{"formula": "tantalum cobalt germanide (TaCoGe)", "sg": "P4/nmm, tetragonal", "case": "+0.75% [001] uniaxial strain", "xc": "r2SCAN", "a [angstrom]": 3.665, "lattice parameter c [angstrom]": 6.250, "crystallographic density D_x [g/cm³]": 12.36, "mean nearest-neighbour (NN) spacing [angstrom]": 2.467, "distance from tantalum to the closest atom in its first coordination shell [angstrom]": 2.652, "longest Ta–X distance (X = first-shell neighbor) [angstrom]": 2.768}
{"formula": "indium gallium phosphide (In5GaP6)", "sg": "P-4m2, tetragonal", "xc": "r2SCAN", "a [angstrom]": 4.119, "lattice parameter c [angstrom]": 17.54, "crystallographic density D_x [g/cm³]": 4.631, "mean nearest-neighbour (NN) spacing [angstrom]": 2.515}
{"formula": "Si", "sg": "Ia-3", "case": "at 4.5 GPa", "xc": "r2SCAN", "a [angstrom]": 6.546, "crystallographic density D_x [g/cm³]": 2.660, "mean nearest-neighbour (NN) spacing [angstrom]": 2.306, "distance from silicon to the closest atom in its first coordination shell [angstrom]": 2.306, "longest Si–X distance (X = first-shell neighbor) [angstrom]": 2.354, "volume change [%]": -4.311, "experiment": "Si (Si-III (gamma), cubic, Ia-3): density 2.559 g/cm³ (metastable, after pressure release); Si (dense form, cubic, Ia-3) at ambient pressure: a = 6.64 Å"}
{"formula": "B4N2PAs", "sg": "R3m, rhombohedral", "case": "-0.5% [0001] uniaxial strain", "xc": "HSE06", "a [angstrom]": 2.956, "lattice parameter c [angstrom]": 28.81, "crystallographic density D_x [g/cm³]": 4.046, "mean nearest-neighbour (NN) spacing [angstrom]": 1.703, "distance from arsenic to the closest atom in its first coordination shell [angstrom]": 1.898, "longest As–X distance (X = first-shell neighbor) [angstrom]": 2.046}
{"formula": "MgScCu4", "sg": "F-43m", "case": "-1% uniaxial strain along [111]", "xc": "r2SCAN", "a [angstrom]": 6.990, "crystallographic density D_x [g/cm³]": 6.292, "mean nearest-neighbour (NN) spacing [angstrom]": 2.594, "distance from copper to the closest atom in its first coordination shell [angstrom]": 2.452, "longest Cu–X distance (X = first-shell neighbor) [angstrom]": 2.492, "average lateral strain [%]": 0.237}
{"formula": "In5GaAsPSb4", "sg": "Cm, monoclinic", "case": "+0.5% [100] uniaxial strain", "xc": "r2SCAN", "a [angstrom]": 19.46, "b-axis length [angstrom]": 4.449, "lattice parameter c [angstrom]": 8.924, "crystallographic density D_x [g/cm³]": 5.462, "mean nearest-neighbour (NN) spacing [angstrom]": 2.648, "distance from antimony to the closest atom in its first coordination shell [angstrom]": 2.656}
{"formula": "barium tantalum tin oxide (Ba2TaSnO6)", "sg": "P4/mmm, tetragonal", "xc": "r2SCAN", "a [angstrom]": 4.153, "lattice parameter c [angstrom]": 8.418, "crystallographic density D_x [g/cm³]": 7.668, "mean nearest-neighbour (NN) spacing [angstrom]": 2.212, "distance from oxygen to the closest atom in its first coordination shell [angstrom]": 1.957, "longest O–X distance (X = first-shell neighbor) [angstrom]": 2.076}
{"formula": "LaZnAl intermetallic", "sg": "Imm2, orthorhombic", "xc": "r2SCAN", "a [angstrom]": 4.674, "b-axis length [angstrom]": 7.768, "lattice parameter c [angstrom]": 7.604, "crystallographic density D_x [g/cm³]": 5.564, "mean nearest-neighbour (NN) spacing [angstrom]": 2.820, "distance from zinc to the closest atom in its first coordination shell [angstrom]": 2.644}
{"formula": "copper gallium iodide (CuGaI4)", "sg": "I-4, tetragonal", "case": "at p = 2 GPa", "xc": "HSE06", "a [angstrom]": 5.954, "lattice parameter c [angstrom]": 11.40, "crystallographic density D_x [g/cm³]": 5.265, "mean nearest-neighbour (NN) spacing [angstrom]": 2.563, "distance from gallium to the closest atom in its first coordination shell [angstrom]": 2.557, "longest Ga–X distance (X = first-shell neighbor) [angstrom]": 2.557, "experiment": "CuGaI4 (I-4) at ambient pressure: a = 6.123, c = 11.497 Å (diffraction)"}
{"formula": "HfSn3O8", "sg": "P-4m2", "case": "-0.5% uniaxial strain along [001]", "xc": "r2SCAN", "a [angstrom]": 3.985, "lattice parameter c [angstrom]": 10.36, "crystallographic density D_x [g/cm³]": 6.685, "mean nearest-neighbour (NN) spacing [angstrom]": 2.053, "distance from hafnium to the closest atom in its first coordination shell [angstrom]": 2.064, "longest Hf–X distance (X = first-shell neighbor) [angstrom]": 2.132}
{"formula": "MgSe", "sg": "R3m", "case": "+1.6% uniaxial strain along [1-100]", "xc": "r2SCAN", "a [angstrom]": 4.253, "lattice parameter c [angstrom]": 30.59, "crystallographic density D_x [g/cm³]": 3.258, "mean nearest-neighbour (NN) spacing [angstrom]": 2.574, "distance from selenium to the closest atom in its first coordination shell [angstrom]": 2.572, "longest Se–X distance (X = first-shell neighbor) [angstrom]": 2.585, "experiment": "unstrained MgSe (rock salt, Fm-3m): density 4.2 g/cm³"}
{"formula": "ordered Cd0.75Zn0.25Se0.75Te0.25", "sg": "Cm, monoclinic", "case": "at p = 1.5 GPa", "xc": "HSE06", "a [angstrom]": 15.93, "b-axis length [angstrom]": 4.284, "lattice parameter c [angstrom]": 7.456, "crystallographic density D_x [g/cm³]": 5.660, "mean nearest-neighbour (NN) spacing [angstrom]": 2.573, "distance from selenium to the closest atom in its first coordination shell [angstrom]": 2.471}
{"formula": "Ga2S2Te", "sg": "Cc, monoclinic", "case": "-3% [100] uniaxial strain", "xc": "HSE06", "a [angstrom]": 11.28, "b-axis length [angstrom]": 7.162, "lattice parameter c [angstrom]": 7.456, "crystallographic density D_x [g/cm³]": 4.251, "average lateral strain [%]": 0.559}
{"formula": "cesium calcium magnesium arsenide (Cs2CaMgAs2)", "sg": "P-4m2, tetragonal", "xc": "HSE06", "a [angstrom]": 4.908, "lattice parameter c [angstrom]": 8.515, "crystallographic density D_x [g/cm³]": 3.886, "mean nearest-neighbour (NN) spacing [angstrom]": 3.187, "average bond length from Mg to its 4 closest atoms [angstrom]": 2.876}
{"formula": "sodium tantalum nitride (NaTaN2)", "sg": "I-42d, tetragonal", "xc": "r2SCAN", "a [angstrom]": 5.331, "lattice parameter c [angstrom]": 8.791, "crystallographic density D_x [g/cm³]": 6.166, "mean nearest-neighbour (NN) spacing [angstrom]": 2.076}
{"formula": "cesium gold fluoride (CsAuF6)", "sg": "R-3m, rhombohedral", "case": "(0001) biaxial strain, ε = -0.5%", "xc": "HSE06", "a [angstrom]": 8.142, "lattice parameter c [angstrom]": 8.211, "crystallographic density D_x [g/cm³]": 4.691, "mean nearest-neighbour (NN) spacing [angstrom]": 2.056, "distance from gold to the closest atom in its first coordination shell [angstrom]": 1.895, "longest Au–X distance (X = first-shell neighbor) [angstrom]": 1.895}
{"formula": "zircon-type ZrSiO4", "xc": "r2SCAN", "a [angstrom]": 6.624, "lattice parameter c [angstrom]": 5.989, "crystallographic density D_x [g/cm³]": 4.634, "mean nearest-neighbour (NN) spacing [angstrom]": 1.709, "distance from oxygen to the closest atom in its first coordination shell [angstrom]": 1.624, "longest O–X distance (X = first-shell neighbor) [angstrom]": 1.624, "experiment": "a = 6.6, c = 5.98 Å (zircon, single crystal, high (undamaged) zircon), density 4.69 g/cm³ (zircon, single crystal)"}
{"formula": "WMoSn intermetallic", "sg": "I4/mmm, tetragonal", "case": "at p = 4.5 GPa", "xc": "r2SCAN", "a [angstrom]": 3.172, "lattice parameter c [angstrom]": 21.75, "crystallographic density D_x [g/cm³]": 12.10, "mean nearest-neighbour (NN) spacing [angstrom]": 2.709, "distance from tin to the closest atom in its first coordination shell [angstrom]": 2.803, "longest Sn–X distance (X = first-shell neighbor) [angstrom]": 3.218}
{"formula": "AlB2P3", "sg": "P3m1, trigonal", "case": "+0.75% [0001] uniaxial strain", "xc": "HSE06", "a [angstrom]": 3.389, "lattice parameter c [angstrom]": 8.658, "crystallographic density D_x [g/cm³]": 2.729, "mean nearest-neighbour (NN) spacing [angstrom]": 2.030, "distance from aluminum to the closest atom in its first coordination shell [angstrom]": 2.230, "longest Al–X distance (X = first-shell neighbor) [angstrom]": 2.389}
{"formula": "Hf3IrAl3Si2", "sg": "P-62m", "xc": "r2SCAN", "a [angstrom]": 6.550, "lattice parameter c [angstrom]": 3.983, "crystallographic density D_x [g/cm³]": 9.702, "mean nearest-neighbour (NN) spacing [angstrom]": 2.623}
{"formula": "WMo8 intermetallic", "sg": "I4/mmm, tetragonal", "xc": "r2SCAN", "a [angstrom]": 9.458, "lattice parameter c [angstrom]": 3.154, "crystallographic density D_x [g/cm³]": 11.20, "mean nearest-neighbour (NN) spacing [angstrom]": 2.730, "distance from tungsten to the closest atom in its first coordination shell [angstrom]": 2.731, "longest W–X distance (X = first-shell neighbor) [angstrom]": 2.731}
{"formula": "ordered Ba0.25Sr0.5Ca0.25O", "sg": "Cmmm, orthorhombic", "case": "(001) biaxial strain, ε = -1.6%", "xc": "r2SCAN", "a [angstrom]": 7.215, "b-axis length [angstrom]": 10.17, "lattice parameter c [angstrom]": 3.685, "crystallographic density D_x [g/cm³]": 5.118, "mean nearest-neighbour (NN) spacing [angstrom]": 2.500, "distance from barium to the closest atom in its first coordination shell [angstrom]": 2.657}
{"formula": "Pb5SnS4Se2", "sg": "P-3m1, trigonal", "case": "(11-20) biaxial strain, ε = +1.2%", "xc": "r2SCAN", "a [angstrom]": 4.283, "lattice parameter c [angstrom]": 21.10, "crystallographic density D_x [g/cm³]": 7.216, "mean nearest-neighbour (NN) spacing [angstrom]": 3.000, "distance from selenium to the closest atom in its first coordination shell [angstrom]": 3.072, "longest Se–X distance (X = first-shell neighbor) [angstrom]": 3.099}
{"formula": "LuHAt2", "sg": "P6_3/mmc, hexagonal", "case": "at p = 2 GPa", "xc": "HSE06+D3", "a [angstrom]": 3.931, "lattice parameter c [angstrom]": 15.33, "crystallographic density D_x [g/cm³]": 9.646, "mean nearest-neighbour (NN) spacing [angstrom]": 2.699, "distance from hydrogen to the closest atom in its first coordination shell [angstrom]": 2.270, "longest H–X distance (X = first-shell neighbor) [angstrom]": 2.270}